Simulation summary

monoclinic Ni9Co2O12 (space group #12) by r2SCAN+U → maximum on-site magnetic moment 1.65 μ_B, magnetization 0.00 T, energy of the lowest non-ferromagnetic order relative to the ferromagnetic state -86 meV per magnetic atom
LaBi8Fe7(BO3)16 (space group P-1) by r2SCAN+U → calculated E_gap 2.19 eV
orthorhombic Ba24Th7TiS56 (space group #38) by r2SCAN+rVV10 → cell volume per atom 27.9 Å³/atom
triclinic Ca5Ag12CdTe12 (space group #2) by HSEsol → calculated band gap in the presence of spin-orbit coupling 0.65 eV, density 6.59 g cm⁻³, E_compound − E_competing phases 16 meV per atom
SrIF (space group P4/nmm) by r2SCAN+rVV10 → density 4.90 g cm⁻³, E_compound − E_competing phases -61 meV per atom, cohesive energy 4.60 eV per atom
W9FeAl (space group Cmmm) by DFT (r2SCAN) → modulus of rigidity 120 GPa, Young's modulus E 314 GPa
cubic Ba3Ta4O12 (space group #229) by DFT (r2SCAN) → bulk modulus B0 204 GPa
tetragonal CaBeSi2S6 (space group #140) by hybrid DFT (HSE06) → calculated E_gap 3.83 eV
SrSnTe2 (space group R-3m), (10-14) surface by r2SCAN+rVV10 → ionization potential (IP) 4.33 eV
trigonal GeAs4Te7 (space group #164) by r2SCAN+rVV10 → calculated E_gap 0.32 eV
tetragonal Sc3Sb2 (space group #129), (001) slab by DFT (r2SCAN) → work function Φ 4.15 eV
B2O3 (space group P-4) by r2SCANh → calculated E_gap 7.30 eV [experimental value: B2O3 (amorphous): optical gap 7.2 eV (UV absorption edge)]
hexagonal MgAu2Ga (space group #194) by DFT (r2SCAN) → cell volume per atom 18.1 Å³/atom [experimental value: volume 17.91 Å³/atom (297 K, diffraction)]
KInTe2 (space group I4/mcm) by r2SCAN+rVV10 → cell volume per atom 33.9 Å³/atom [experimental value: volume 33.78 Å³/atom (296 K, diffraction)]
cubic Ti3Zn3C (space group #227) by DFT (r2SCAN) → net spin moment 0.14 μB per atom
monoclinic Zn5Al3CrTa3N12 (space group #7) by DFT (r2SCAN) → heat of formation -0.91 eV per atom
orthorhombic Ca2NbSbO7 (space group #46) by DFT (r2SCAN) → cell volume per atom 12.8 Å³/atom
monoclinic Rh6CuIn5 (space group #12) by DFT (PBEsol) → bulk modulus B0 180 GPa
orthorhombic Y3GeSi4 (space group #38) by hybrid DFT (HSE06) → net spin moment 0.00 μB per atom
triclinic Mg2Zn2(NH2)3F5 (space group #1) by hybrid DFT (HSE06) → calculated E_gap 5.32 eV
monoclinic Lu4Ta12O35S (space group #8) by hybrid DFT (HSE06) → calculated E_gap 3.03 eV
orthorhombic SrZnO2 (space group #62) by a hybrid's calculation of manganese's light (HSE06 ΔSCF on r2SCAN+U's structure, scaled to measurement) → emission energy Eem of Mn²⁺ 2.14 eV
Sr9In2As6Te3 (space group C2/m) by r2SCAN+rVV10 → density 4.76 g cm⁻³, E_compound − E_competing phases 40 meV per atom, cohesive energy 3.85 eV per atom
monoclinic Ti3S4 (space group #12), (101) slab, slab: large by the study of adsorption in BEEF-vdW (on RPBE's structures) → BEEF-vdW error estimate for E_ads(H) 0.08 eV